AuGaClBr3 [P1] by DFT-PBEsol -> volume per atom 33.9 Å³/atom
BeHgC2N4 [C222] by mBEEF -> volume per atom 13.2 Å³/atom
CaHfSiO5 [C2/c] by MACE-MPA-0 (machine-learned potential) -> volume per atom 13.1 Å³/atom
In5PSb4 [Cmmm] by DFT-r2SCAN -> volume per atom 27.6 Å³/atom
Zr4Ag [C2/m] by DFT-PBEsol -> volume per atom 21.1 Å³/atom
Y2Ga2Se [R-3m], +1.5% (0001) biaxial strain by PET-MAD-S 1.6 (machine-learned potential) -> volume per atom 22.8 Å³/atom
MnP2 [P6/mmm] by DFT-PBEsol (remark: not the ground state) -> volume per atom 12.9 Å³/atom
Ca2GaO3Br [P4/nmm], at 9 GPa by DFT-PBEsol -> volume per atom 13.5 Å³/atom
C28H18N2O2 [P21/c], at 6 GPa by rVV10 -> volume per atom 7.6 Å³/atom; vs observed: C28H18N2O2 (P21/c) at ambient pressure: volume = 9.75 Å³/atom (296 K, diffraction)
ordered IrGe0.4Si0.6 [P2/m], at 4.5 GPa by DFT-PBEsol -> volume per atom 13.5 Å³/atom
La3Pt3Bi4 [I-43d] by PET-OMAD-S (machine-learned potential) -> volume per atom 25.8 Å³/atom
BaCuGa3 [I4mm] by DFT-r2SCAN -> volume per atom 21.3 Å³/atom